Computed values

r2SCAN meta-GGA gives monoclinic GaAgOS (P2_1/c, No. 14) an energy of formation of -1.01 eV/atom.
As measured, Sc2S3 (Fddd) has a formation enthalpy of -1171.5 kJ/mol (298 K). r2SCAN+rVV10 gives Sc2S3 (Fddd) an energy of formation of -2.21 eV/atom.
HSE06 hybrid DFT predicts that monoclinic Zn3Te2Se (Cc, No. 9) has an energy of formation of -0.69 eV/atom.
Experiment gives Cu2Sb (P4/nmm) a formation enthalpy of -12 kJ/mol (thermochemical compilation). r2SCAN meta-GGA gives Cu2Sb (P4/nmm) an energy of formation of 0.03 eV/atom.
r2SCAN meta-GGA gives In7V8ReO32 (C2/m) an energy of formation of -2.23 eV/atom.
r2SCAN+U gives monoclinic WCoPb2O6 (C2/m, No. 12) an energy of formation of -1.71 eV/atom.
r2SCAN meta-GGA predicts that hexagonal Zr2ScN3 (P6_3mc, No. 186) has an energy of formation of -2.05 eV/atom.
When OsP2 (Pnnm) is measured, the formation enthalpy is -31.5 kcal/mol (298 K). r2SCAN+rVV10 predicts that marcasite-type OsP2 has an energy of formation of -0.61 eV/atom.
r2SCAN+rVV10 gives 1T-RhTe2 an energy of formation of -0.44 eV/atom.
r2SCAN+rVV10 predicts that rhombohedral GaLi3F6 (R3, No. 146) has an energy of formation of -3.13 eV/atom.
r2SCAN+rVV10 predicts that MgS2O7 (P-1) has an energy of formation of -1.83 eV/atom.
r2SCAN meta-GGA predicts that anti-K2NiF4-type Ca4As2O has an energy of formation of -1.95 eV/atom.
r2SCAN meta-GGA predicts that AgGa (Pnma) has an energy of formation of 0.07 eV/atom.
r2SCAN+rVV10 predicts that hexagonal AuCu6Ge (P-6m2, No. 187) has an energy of formation of -0.01 eV/atom.
r2SCAN meta-GGA gives orthorhombic Mn2GeO4 (Imma, No. 74) an energy of formation of -1.91 eV/atom.
r2SCAN meta-GGA predicts that natisite-type TiLi2SiO5 has an energy of formation of -2.96 eV/atom.
r2SCAN+rVV10 predicts that gamma-Sr2GeSe4 has an energy of formation of -1.51 eV/atom.
r2SCAN meta-GGA predicts that rhombohedral Ir3Ca2O8 (R-3m, No. 166) has an energy of formation of -1.62 eV/atom.
r2SCAN+rVV10 gives hexagonal Ni2SiTe2 (P6_3/mmc, No. 194) an energy of formation of -0.27 eV/atom.
r2SCAN+rVV10 predicts that orthorhombic Y4C5 (Pbam, No. 55) has an energy of formation of -0.49 eV/atom.
PBE0 gives trigonal Sr3CaMg8P8O32 (P-3, No. 147) an energy of formation of -2.84 eV/atom.
r2SCAN+rVV10 predicts that GaInO3 II has an energy of formation of -2.03 eV/atom.
r2SCAN+rVV10 gives tetragonal Ni2SrAs2 (I4/mmm, No. 139) an energy of formation of -0.74 eV/atom.
r2SCAN+rVV10 predicts that orthorhombic SnCdSbP (I2_12_12_1, No. 24) has an energy of formation of -0.07 eV/atom.